MoReS$_3$Se (space group P3m1) (at 6 GPa) was studied in rev-vdW-DF2 (remark: doubtful: the average over energy may be far from the value at the Fermi level itself, and can even change the other way), where its electronic density of states near the Fermi level (within about 0.2 eV) equals 0.566 states/eV per atom.
Fe$_2$Sn (space group P-3m1) was studied in TASK, where its electronic density of states near the Fermi level (within about 0.2 eV) equals 0.768 states/eV per atom, its spin polarization ratio near the Fermi energy equals -69.98 % and its maximum atom-resolved spin moment equals 2.979 μB.
Within SCAN+rVV10, Ag$_2$BaCa$_2$Ga$_2$ (space group R-3m) is found to have an electronic density of states near the Fermi level (within about 0.2 eV) of 0.795 states/eV per atom.
alpha-BW (+4.5% uniaxial strain along [100], other dimensions held) was studied in r2SCAN, where its electronic density of states near the Fermi level (within about 0.2 eV) equals 0.301 states/eV per atom, its total energy per atom referenced to zero strain equals 34.26 meV atom⁻¹ and its uniaxial stress σ (positive in tension) equals 22.54 GPa.
Hf$_3$PtSb$_2$Zr$_3$ (space group P-62m) was studied in mBEEF, where its electronic density of states near the Fermi level (within about 0.2 eV) equals 0.606 states/eV per atom.
NaAu3GeTe4 (space group P-43m) was studied in rMS-RPBEl (remark: doubtful), where its electronic density of states near the Fermi level (within about 0.2 eV) equals 1.027 states/eV per atom.
Pb$_3$Si$_2$Sn$_5$ (space group Imm2) (-4.5% biaxial strain in the (010) plane) was studied in SCAN, where its electronic density of states near the Fermi level (within about 0.2 eV) equals 0.170 states/eV per atom and its average in-plane stress (σ$_{xx}$ + σ$_{yy}$)/2 (tensile > 0) equals -3.390 GPa.
Cu$_2$GaPdSc$_4$ (space group R-3m) was studied in r2SCAN, where its electronic density of states near the Fermi level (within about 0.2 eV) equals 0.671 states/eV per atom.
CCr$_2$Mo (space group Cmcm) (-0.75% uniaxial strain along [100]) was studied in PBEsol, where its electronic density of states near the Fermi level (within about 0.2 eV) equals 0.719 states/eV per atom, its total energy per atom referenced to zero strain equals 0.667 meV atom⁻¹ and its uniaxial stress σ (positive in tension) equals -2.617 GPa.
Within r2SCAN, CrNiSb$_2$ (space group P6$_3$/mmc) (on the lattice of NiWSb2) is found to have an electronic density of states near the Fermi level (within about 0.2 eV) of 0.524 states/eV per atom, a spin polarization ratio near the Fermi energy of -19.57 %, a shear modulus (VRH average) of 34.30 GPa, a Young's modulus (Voigt–Reuss–Hill average) of 91.27 GPa, an elastic tensor component C$_{11}$ of 114.3 GPa and an elastic tensor component C$_{12}$ of 65.06 GPa.
Within PBEsol, L10 RhV (at 9 GPa) is found to have an electronic density of states near the Fermi level (within about 0.2 eV) of 1.031 states/eV per atom and an average Fermi velocity of 4.627 10⁵ m/s.
Ba$_4$Se$_3$ (space group R-3m) was studied in optB86b-vdW, where its electronic density of states near the Fermi level (within about 0.2 eV) equals 0.520 states/eV per atom.
Cr$_5$Ir (space group P4/mmm) (at 8 GPa) was studied in LDA, where its electronic density of states near the Fermi level (within about 0.2 eV) equals 1.025 states/eV per atom.
Within PBEsol, V3WCN2 (space group Imm2) (+2.4% biaxial strain in the (010) plane, other dimensions held) is found to have an electronic density of states near the Fermi level (within about 0.2 eV) of 0.640 states/eV per atom, a total energy per atom referenced to zero strain of 26.18 meV atom⁻¹ and an average in-plane stress (σ$_{xx}$ + σ$_{yy}$)/2 (tensile > 0) of 16.80 GPa.
GaIr$_2$Ti (space group I4/mmm) (-1% uniaxial strain along [001]) was studied in MS1, where its electronic density of states near the Fermi level (within about 0.2 eV) equals 0.238 states/eV per atom and its average Fermi velocity equals 7.463 10⁵ m/s.
F$_3$FeNa (space group Cmcm) (-2% uniaxial strain along [010]) was studied in LDA, where its electronic density of states near the Fermi level (within about 0.2 eV) equals 0.738 states/eV per atom, its spin polarization ratio near the Fermi energy equals -100 %, its maximum atom-resolved spin moment equals 3.592 μB, its total energy per atom referenced to zero strain equals 1.175 meV atom⁻¹ and its uniaxial stress σ (positive in tension) equals -1.267 GPa. Experiment gives F3FeNa (Pnma) an ordered moment of 4.25 μB (for Fe, at 2 K, by neutron diffraction, on a powder).